First-principles data

Crystal, Space group, System, Method, Mean atomic volume [A^3/atom], measured
triclinic C14H14N4O4, P-1, +1.5% biaxial strain in the (001) plane, rVV10, 9.3, "unstrained C14H14N4O4 (P-1): volume = 9.93 Å³/atom (298 K, diffraction)"
tetragonal TaCr2Ga, P4/mmm, -, PET-OMat-S (machine-learned potential), 14.3, -
orthorhombic Cs4Ca4AsPSb2, Aem2, at 3 GPa, PET-OMAD-S (machine-learned potential), 33.9, -
monoclinic Ta2GaCl6, C2/m, -, rev-vdW-DF2, 23.1, -